Simulation summary

AgAlO2 [R3m] by vdW-DF2 → E$_{f}$ -1.94 eV atom⁻¹
monoclinic VPt$_{2}$S$_{4}$Te$_{2}$ [C2/m, No. 12] by r2SCAN+D3(BJ) → average volume per atom 21.5 A^3/atom
CoSb2-type IrN$_{2}$, +0.5% uniaxial strain along [010] by DFT-PBEsol → hole effective mass (harmonic mean over directions) 0.399 m_0, strain energy E$_{s}$ 0.554 meV per atom, σ (uniaxial, tension positive) 4.177 GPa
orthorhombic Ba$_{2}$InP$_{2}$ [Cmc2$_{1}$, No. 36], +1% biaxial strain in the (001) plane by DFT-PBEsol → average volume per atom 31.0 A^3/atom
hexagonal MnAl$_{6}$Pb$_{2}$ [P$\bar{6}$2m, No. 189] by DFT-PBEsol → elastic constant C$_{13}$ 42.32 GPa, elastic constant C$_{33}$ 98.25 GPa, elastic constant C$_{44}$ 30.19 GPa, maximum local spin moment 0.651 Bohr magnetons, ν$_{H}$ 0.340, isotropic aggregate V$_{P}$ 3.957 km/s
NaTlIn2ICl3 [Pm] by DFT-HSE06 → theoretical E$_{g}$^dir 2.833 eV
1T''-NbTe$_{2}$ by SevenNet-l3i5 (machine-learned potential) (remark: doubtful: it includes the strain energy of another functional's geometry) → E$_{f}$ -0.46 eV atom⁻¹
monoclinic Ba$_{2}$LuBiO$_{6}$ [C2/m, No. 12] by PBEsol+D3(BJ) → E$_{f}$ -2.67 eV atom⁻¹
monoclinic Ag$_{4}$Cd$_{2}$SnGeS$_{8}$ [Pm, No. 6], at 4.5 GPa by DFT-PBEsol → CBM effective mass 0.11 m_0
cubic RhCo$_{7}$ [Fm$\bar{3}$m, No. 225] by PET-OMat-S (machine-learned potential) → average volume per atom 11.4 A^3/atom
In3AlP3As [P3m1], -2.25% biaxial strain in the (0001) plane, other dimensions held by DFT-HSE06 → ⟨d$_{NN}$⟩ 2.461 Å, shortest Al–neighbor distance in the first coordination shell 2.351 Å, distance from Al to its farthest first-shell neighbor 2.427 Å
trigonal ordered In$_{0.5}$Ga$_{0.5}$Bi [P3m1, No. 156] by DFT-PBEsol → average volume per atom 34.8 A^3/atom
orthorhombic Ba$_{2}$SrO$_{3}$ [Immm, No. 71], Imm2 order by DFT-PBEsol → average volume per atom 19.4 A^3/atom
tetragonal RbCoC$_{4}$O$_{4}$ [I$\bar{4}$, No. 82] by DFT (LDA) → theoretical E$_{g}$^dir 3.769 eV
hexagonal HfCo$_{7}$ [P$\bar{6}$m2, No. 187] by DFT-r2SCAN → density of states within about 0.2 eV of the Fermi energy 0.994 states/eV per atom, electron spin polarization in an energy window around E$_{F}$ -71.64 %, elastic constant C$_{11}$ 160.9 GPa, elastic constant C$_{12}$ 284.2 GPa, elastic constant C$_{13}$ 140.0 GPa, elastic constant C$_{33}$ 274.1 GPa
La4Ge2SSe [Cmmm], at 2 GPa by DFT-r2SCAN → average volume per atom 28.1 A^3/atom
Si7C [Pm], on the lattice of Ge7C by DFT-r2SCAN → ⟨d$_{NN}$⟩ 2.223 Å, average distance from the Si site to its first coordination shell 2.356 Å
inverse Heusler Fe$_{2}$CoGe, +1% uniaxial strain along [001] by PET-OMat-S (machine-learned potential) → average volume per atom 11.7 A^3/atom
Kr [Fm-3m], at 8 GPa by HSE06+D3 → average volume per atom 29.0 A^3/atom
rhombohedral Cd$_{5}$Zn$_{2}$Se$_{3}$Te$_{4}$ [R3m, No. 160] by DFT-PBEsol (remark: without LO-TO splitting) → ω$_{max}$(Γ) 219 cm^-1
ZrSe3 [P21/m], +1.6% uniaxial strain along [001], other dimensions held by HSE06+D3 → theoretical E$_{gap}$ 1.16 eV [lab value: unstrained ZrSe3 (ZrSe3 type, P21/m): optical gap 1.25 eV]
cubic Ir$_{2}$CdGa [Fm$\bar{3}$m, No. 225] by TM → average volume per atom 15.0 A^3/atom
monoclinic Zr$_{2}$V$_{6}$SiGe$_{3}$ [C2, No. 5] by DFT-PBEsol → theoretical E$_{gap}$ 0.00 eV
rhombohedral CH$_{6}$F$_{6}$N$_{3}$P [R$\bar{3}$m, No. 166] by r2SCAN+D3(BJ) → average volume per atom 9.0 A^3/atom [lab value: volume 9.95 Å³/atom (diffraction)]
ScSn2TaO6 [Fm-3m] by DFT-PBEsol → E$_{f}$ -2.34 eV atom⁻¹
MgGaSiN3 [Cc], -1% biaxial strain in the (001) plane by DFT-r2SCAN → strain energy E$_{s}$ 3.016 meV per atom, mean in-plane normal stress in the tension-positive convention -4.382 GPa
cubic Pb$_{2}$AlNbO$_{6}$ [Fm$\bar{3}$m, No. 225], +2.4% uniaxial strain along [110], other dimensions held by DFT-PBEsol (remark: doubtful) → CBM effective mass 0.30 m_0
Ni4AgGa [Cmmm] by DFT-PBEsol → E$_{f}$ -0.04 eV atom⁻¹
trigonal Mo$_{3}$Se$_{4}$Te$_{2}$ [P3m1, No. 156], at 3 GPa by HSE06+D3 → volume change -6.355 %
triclinic HfZr$_{2}$CrC$_{4}$ [P$\bar{1}$, No. 2], C2/m order by MACE-MPA-0 (machine-learned potential) → average volume per atom 11.8 A^3/atom
MgB4 [Pnma], +2.4% biaxial strain in the (001) plane by DFT-HSE06 → average volume per atom 9.1 A^3/atom [lab value: unstrained MgB4 (Pnma): volume 9.04 Å³/atom (diffraction)]
tetragonal Ga$_{4}$P$_{3}$Bi [I$\bar{4}$2m, No. 121] by B3LYP → lowest photon energy hν with α ≥ 10 μm⁻¹ 2.554 eV, reflectance at 589 nm 33.79 %, n(589 nm) 3.770, absorption index k at 589 nm 0.155, n(193 nm) 1.653, absorption index k at 193 nm 2.937